{"formula": "1T-PdTe₂", "xc": "PET-OMAD-S (machine-learned potential)", "cell volume per atom [Å³/atom]": 24, "measured": "volume 23.90 Å³/atom (113 K, diffraction)"}
{"formula": "MgYTl", "sg": "P-62m", "case": "(10-10) surface, 19.6 Å film", "xc": "r2SCAN", "vacuum work function [eV]": 3.5}